| Formula | Symmetry | Method | Estimated energy of Ce³⁺'s lowest 4f-5d absorption [eV] |
|---|---|---|---|
| K3GdSc2O6 | C2/m | PBEsol ΔSCF, scaled to measurement | 2.14 |
| Li4SrAl2N4 | P21/c | PBEsol ΔSCF, scaled to measurement | 1.87 |
| Sr2SiO4 | Pnma | r²SCAN+U ΔSCF, scaled to measurement | 2.57 |
| K6Li4Ba5Mg5H30 | P1 | r²SCAN+U ΔSCF, scaled to measurement | 1.87 |